Q: What does PBE+D3(BJ) give for CdZnSSe in No. 156 (on the lattice of HgZnSSe) (remark: without LO-TO splitting)?
A: The ω<sub>max</sub>(Γ) is 294 cm^-1.

Q: What does HSE06@PBE give for BaPbHf2O6 in Pmm2 (+2.4% uniaxial strain along [001], other dimensions held)?
A: The calculated direct band gap is 5.056 eV.

Q: What does r2SCAN give for LaLuAl2O6 in P4/mmm (at 2.5 GPa) (remark: doubtful)?
A: The harmonic mean of the directional hole effective masses is 0.866 m₀.

Q: What does SevenNet-l3i5 (machine-learned potential) give for Zn<sub>2</sub>HfSnO<sub>6</sub> in No. 146?
A: The E<sub>f</sub> is -2.08 eV per atom.

Q: What does PBEsol give for TiAg in No. 129?
A: The ab-plane ρ × λ is 11.16 10⁻¹⁶ Ω m² and the ρλ along the c-axis is 18.77 10⁻¹⁶ Ω m².

Q: What does HSE06@PBE give for Ru4GeSi3 in R3 (remark: doubtful: the step to a band edge, which was taken from another method's bands, may not hold here)?
A: The calculated bandgap energy is 0.36 eV.

Q: What does BLYP give for BaAl<sub>2</sub>ZrO<sub>6</sub> in No. 123 (remark: doubtful: it includes the strain energy of another functional's geometry)?
A: The E<sub>f</sub> is -3.15 eV per atom.

Q: What does PBE give for Sc<sub>2</sub>Mo<sub>4</sub>Al<sub>3</sub>C<sub>3</sub> in No. 63?
A: The lattice parameter along the a axis is 9.394 Å, the b-axis lattice constant is 5.385 Å, the c is 13.55 Å, the density is 5.724 g/cm³, the average distance from each atom to its closest neighbor is 2.269 Å and the d<sub>min</sub>(Al–first shell) is 2.697 Å.

Q: What does PET-OMAD-S (machine-learned potential) give for Nb<sub>2</sub>AsP in No. 7?
A: The atomic volume is 16.4 Å^3/atom.

Task: estimate the LDA result for MoSeTe in No. 187.
Answer: incompressibility 56 GPa

Q: What does PBEsol give for a sheet of Ti3S4Se2 (on the lattice of Zr3S4Se2)?
A: The calculated direct band gap is 0.299 eV.

Task: estimate the r2SCAN+rVV10 result for MoVS<sub>4</sub> in No. 187.
Answer: average DOS within approximately ±0.2 eV of the Fermi level 0.121 states/eV per atom, DOS spin polarization near E<sub>F</sub> -52.12 % and largest local spin magnetic moment μ<sub>spin</sub> 1.000 Bohr magnetons

Task: estimate the PBE+U result for SrMn<sub>2</sub>O<sub>4</sub> in No. 62.
Answer: atomic volume 11.9 Å^3/atom

Task: estimate the AM05 result for Hf2ZrGeO8 in Pmm2 (on the lattice of Hf2ZrNbO8).
Answer: calculated bandgap energy 0.79 eV

In the lab, VN (Fm-3m) shows a volume of 8.82 Å³/atom (293 K, diffraction).
Q: What does SevenNet-l3i5 (machine-learned potential) give for rock-salt VN in Fm-3m?
A: The atomic volume is 8.8 Å^3/atom.

Q: What does PBE give for thortveitite-type In2Ge2O7 in C2/m (remark: doubtful: it includes the strain energy of another functional's geometry)?
A: The E<sub>f</sub> is -1.57 eV per atom.

Q: What does PBE+D3(BJ) give for W<sub>4</sub>S<sub>7</sub>Se in No. 156 (-0.5% biaxial strain in the (0001) plane)?
A: The atomic volume is 17.6 Å^3/atom.

Q: What does PBE give for niobium phosphide in No. 109 (-2% biaxial strain in the (001) plane)?
A: The atomic volume is 15.7 Å^3/atom.

Task: estimate the HSE03 result for CoNiTi<sub>2</sub>O<sub>6</sub> in No. 146 (remark: not the ground state).
Answer: magnetic moment per atom 0.50 μB/atom

Task: estimate the PBEsol result for Te2MoO9 in P-3m1 (at 6 GPa) (remark: doubtful).
Answer: harmonic mean of the directional hole effective masses 1.249 m₀

Task: estimate the PBEsol result for NbMoN<sub>2</sub> in No. 187 (at 5 GPa).
Answer: average DOS within approximately ±0.2 eV of the Fermi level 0.370 states/eV per atom

Task: estimate the PBE result for Cd2STe in P-4m2 (+1% biaxial strain in the (110) plane).
Answer: atomic volume 31.1 Å^3/atom

Q: What does PBEsol give for BaAl<sub>2</sub>SnO<sub>6</sub> in No. 155?
A: The lattice parameter along the a axis is 5.353 Å, the c is 13.38 Å, the density is 6.090 g/cm³ and the average distance from each atom to its closest neighbor is 2.002 Å.

Q: What does MS2 give for InB<sub>5</sub>As<sub>2</sub>Sb<sub>4</sub> in No. 156?
A: The average DOS within approximately ±0.4 eV of the Fermi level is 0.097 states/eV per atom.

Q: What does GFN1-xTB (tight binding) give for CoNiSi<sub>4</sub> in No. 166 (+0.5% biaxial strain in the (10-10) plane)?
A: The strain energy is 0.372 meV atom⁻¹ and the direction-averaged in-plane stress σ<sub>ip</sub> (positive for tension) is 0.745 GPa.

Experimentally, ScPO4 (I41/amd) has a volume of 10.50 Å³/atom (diffraction).
Q: What does PBE give for zircon-type scandium phosphate?
A: The atomic volume is 10.8 Å^3/atom.

Q: What does PET-MAD-S 1.6 (machine-learned potential) give for GaSc2N3 in P3m1?
A: The modulus of rigidity (Hill average) is 41.47 GPa, the E<sub>Hill</sub> is 112.2 GPa, the second-order elastic constant C<sub>11</sub> is 235.9 GPa, the second-order elastic constant C<sub>12</sub> is 124.0 GPa, the second-order elastic constant C<sub>13</sub> is 126.6 GPa and the second-order elastic constant C<sub>33</sub> is 111.0 GPa.

Q: What does PBEsol give for Ga<sub>5</sub>P<sub>2</sub>As<sub>2</sub>Sb in No. 8 (-4.5% biaxial strain in the (001) plane, other dimensions held)?
A: The electron effective mass m* is 0.34 m₀.

Q: What does LDA give for WMoSe<sub>4</sub> in No. 187 (+2% biaxial strain in the (0001) plane) (remark: doubtful)?
A: The electron effective mass m* is 0.54 m₀.

Task: estimate the SevenNet-l3i5+D3(BJ) (machine-learned potential) result for In<sub>3</sub>GaN<sub>4</sub> in No. 8.
Answer: atomic volume 14.6 Å^3/atom

Task: estimate the MACE-MPA-0 (machine-learned potential) result for ZrCrCu<sub>6</sub> in No. 25.
Answer: incompressibility 132 GPa

Q: What does PBE+D3(BJ) give for Ca<sub>4</sub>AsI<sub>5</sub> in No. 139?
A: The lattice parameter along the a axis is 6.132 Å, the c is 20.77 Å, the density is 3.699 g/cm³ and the average distance from each atom to its closest neighbor is 2.997 Å.